r²SCAN+rVV10 gives Mo3Ga2Ge4 (Fdd2) (remark: the magnetic order is undecided) a maximum on-site magnetic moment of 0.31 μ_B, a spontaneous magnetization of 0.09 T, an abs(P(EF)) of 15 % and a ferromagnetic stabilization energy relative to the lowest competing magnetic order of 2.5 meV per magnetic atom.
DFT-r2SCAN predicts that rhombohedral GaNiCo6Lu4 (No. 166) (remark: the magnetic order is undecided) has a maximum on-site magnetic moment of 1.65 μ_B, a spontaneous magnetization of 0.00 T, an abs(P(EF)) of 0.00 % and a ferromagnetic stabilization energy relative to the lowest competing magnetic order of -3.2 meV per magnetic atom.
r²SCAN+rVV10 predicts that tetragonal MnHgTe2 (No. 115) has a maximum on-site magnetic moment of 4.31 μ_B, a spontaneous magnetization of 0.00 T and a ferromagnetic stabilization energy relative to the lowest competing magnetic order of -67 meV per magnetic atom.
r²SCAN+rVV10 predicts that Ni8PtGa18S36 (C2/m) has a maximum on-site magnetic moment of 1.41 μ_B, a spontaneous magnetization of 0.00 T and a ferromagnetic stabilization energy relative to the lowest competing magnetic order of -14 meV per magnetic atom.
DFT-r2SCAN predicts that tetragonal Ru6Mn5Sb5 (No. 82) has a maximum on-site magnetic moment of 3.86 μ_B, a spontaneous magnetization of 0.00 T, an abs(P(EF)) of 0.00 % and a ferromagnetic stabilization energy relative to the lowest competing magnetic order of -105 meV per magnetic atom.
DFT-r2SCAN gives cubic UKO3 (No. 221) a maximum on-site magnetic moment of 0.92 μ_B, a spontaneous magnetization of 0.00 T and a ferromagnetic stabilization energy relative to the lowest competing magnetic order of -15 meV per magnetic atom. When UKO3 (Pm-3m) is measured, the ordered moment is 0.2 μB (for U, low-temperature neutron powder diffraction).
DFT-r2SCAN predicts that hexagonal Sc4HC2SbO (No. 186) (remark: the magnetic order is undecided) has a maximum on-site magnetic moment of 0.06 μ_B, a spontaneous magnetization of 0.01 T and an abs(P(EF)) of 59 %.
r²SCAN+U gives triclinic Mn2Ni11O13 (No. 2) a maximum on-site magnetic moment of 4.17 μ_B and a ferromagnetic stabilization energy relative to the lowest competing magnetic order of -102 meV per magnetic atom.
DFT-r2SCAN gives rhombohedral ordered Ta7Te3.5Se9.5 (No. 146) a maximum on-site magnetic moment of 0.25 μ_B, a spontaneous magnetization of 0.00 T and an abs(P(EF)) of 0.00 %.
DFT-r2SCAN gives monoclinic IrCo32B31 (No. 8) (remark: the magnetic order is undecided) a maximum on-site magnetic moment of 0.72 μ_B, a spontaneous magnetization of 0.02 T and an abs(P(EF)) of 9 %.
r²SCAN+U gives triclinic Fe5ZnO9 (No. 2) a maximum on-site magnetic moment of 3.89 μ_B, a spontaneous magnetization of 0.31 T, an abs(P(EF)) of 100 % and a ferromagnetic stabilization energy relative to the lowest competing magnetic order of -179 meV per magnetic atom.
DFT-HSE06 predicts that triclinic Ga2Ni3Mg4O10 (No. 2) has a maximum on-site magnetic moment of 1.69 μ_B, a spontaneous magnetization of 0.00 T and a ferromagnetic stabilization energy relative to the lowest competing magnetic order of -1 meV per magnetic atom.
DFT-r2SCAN gives cubic Pd6BaO8 (No. 225) (remark: the magnetic order is undecided) a maximum on-site magnetic moment of 0.12 μ_B, a spontaneous magnetization of 0.09 T and an abs(P(EF)) of 52 %.
DFT-r2SCAN gives trigonal NiI2O6 (No. 143) a maximum on-site magnetic moment of 1.65 μ_B, a spontaneous magnetization of 0.00 T and a ferromagnetic stabilization energy relative to the lowest competing magnetic order of -1 meV per magnetic atom.
DFT-r2SCAN gives Fe14BeZn (P4/mmm) a maximum on-site magnetic moment of 2.82 μ_B, a spontaneous magnetization of 2.29 T, an abs(P(EF)) of 52 % and a ferromagnetic stabilization energy relative to the lowest competing magnetic order of 34 meV per magnetic atom.
DFT-r2SCAN gives Mn2Fe3Sb4 (C2/m) a maximum on-site magnetic moment of 3.66 μ_B, a spontaneous magnetization of 0.00 T, an abs(P(EF)) of 0.00 % and a ferromagnetic stabilization energy relative to the lowest competing magnetic order of -12 meV per magnetic atom.
DFT-r2SCAN predicts that cubic IrNiP6 (No. 201) has a maximum on-site magnetic moment of 0.41 μ_B, a spontaneous magnetization of 0.07 T, an abs(P(EF)) of 9 % and a ferromagnetic stabilization energy relative to the lowest competing magnetic order of 14 meV per magnetic atom.
DFT-r2SCAN predicts that TiVGe (I4/mmm) has a maximum on-site magnetic moment of 0.75 μ_B, a spontaneous magnetization of 0.00 T, an abs(P(EF)) of 0.00 % and a ferromagnetic stabilization energy relative to the lowest competing magnetic order of -9 meV per magnetic atom.
DFT-r2SCAN predicts that rhombohedral Be5Co4Ge (No. 166) has a maximum on-site magnetic moment of 0.93 μ_B, a spontaneous magnetization of 0.00 T, an abs(P(EF)) of 0.00 % and a ferromagnetic stabilization energy relative to the lowest competing magnetic order of -30 meV per magnetic atom.
r²SCAN+U predicts that Y7TiGeW7O32 (P1) (remark: the magnetic order is undecided) has a maximum on-site magnetic moment of 0.43 μ_B, a spontaneous magnetization of 0.14 T and a ferromagnetic stabilization energy relative to the lowest competing magnetic order of 0.0 meV per magnetic atom.
r²SCAN+U predicts that CuCo11O11F (C2/m) has a maximum on-site magnetic moment of 2.59 μ_B, a spontaneous magnetization of 0.00 T and a ferromagnetic stabilization energy relative to the lowest competing magnetic order of -47 meV per magnetic atom.
DFT-r2SCAN gives tetragonal ZnAuRh (No. 129) (remark: the magnetic order is undecided) a maximum on-site magnetic moment of 0.59 μ_B, a spontaneous magnetization of 0.14 T, an abs(P(EF)) of 6 % and a ferromagnetic stabilization energy relative to the lowest competing magnetic order of 0.0 meV per magnetic atom.
r²SCAN+rVV10 gives triclinic Nb2SnSeS4 (No. 2) a maximum on-site magnetic moment of 0.40 μ_B, a spontaneous magnetization of 0.00 T, an abs(P(EF)) of 0.00 % and a ferromagnetic stabilization energy relative to the lowest competing magnetic order of -11 meV per magnetic atom.
r²SCAN+U gives orthorhombic GaFePbCaO5 (No. 19) a maximum on-site magnetic moment of 3.91 μ_B, a spontaneous magnetization of 0.00 T and a ferromagnetic stabilization energy relative to the lowest competing magnetic order of -191 meV per magnetic atom.
DFT-HSE06 gives triclinic Mo16RuMg7O56 (No. 1) (remark: the magnetic order is undecided) a maximum on-site magnetic moment of 0.85 μ_B and a spontaneous magnetization of 0.02 T.
DFT-r2SCAN predicts that orthorhombic Co3Th2 (No. 64) has a maximum on-site magnetic moment of 1.47 μ_B, a spontaneous magnetization of 0.00 T, an abs(P(EF)) of 0.00 % and a ferromagnetic stabilization energy relative to the lowest competing magnetic order of -28 meV per magnetic atom.
HSEsol predicts that triclinic TcBeZn6Hg10O18 (No. 1) (remark: the magnetic order is undecided) has a maximum on-site magnetic moment of 1.68 μ_B, a spontaneous magnetization of 0.06 T and a ferromagnetic stabilization energy relative to the lowest competing magnetic order of 0.0 meV per magnetic atom.
r²SCAN+rVV10 predicts that monoclinic BC35N2 (No. 8) has a maximum on-site magnetic moment of 0.08 μ_B, a spontaneous magnetization of 0.00 T, an abs(P(EF)) of 26 % and a ferromagnetic stabilization energy relative to the lowest competing magnetic order of 6 meV per magnetic atom.
DFT-r2SCAN gives Fe6CoPd (P4/mmm) (remark: the magnetic order is undecided) a maximum on-site magnetic moment of 3.12 μ_B, a spontaneous magnetization of 2.28 T, an abs(P(EF)) of 63 % and a ferromagnetic stabilization energy relative to the lowest competing magnetic order of 1 meV per magnetic atom.
DFT-r2SCAN gives cubic V13O16 (No. 217) a maximum on-site magnetic moment of 1.81 μ_B, a spontaneous magnetization of 0.00 T, an abs(P(EF)) of 0.00 % and a ferromagnetic stabilization energy relative to the lowest competing magnetic order of -222.2 meV per magnetic atom.
DFT-r2SCAN predicts that trigonal Al34GdBN36 (No. 156) (remark: the magnetic order is undecided) has a maximum on-site magnetic moment of 6.77 μ_B, a spontaneous magnetization of 0.11 T and a ferromagnetic stabilization energy relative to the lowest competing magnetic order of 0.0 meV per magnetic atom.
r²SCAN+U predicts that tetragonal V7ZnO16 (No. 81) (remark: the magnetic order is undecided) has a maximum on-site magnetic moment of 0.83 μ_B, a spontaneous magnetization of 0.18 T and a ferromagnetic stabilization energy relative to the lowest competing magnetic order of 0.0 meV per magnetic atom.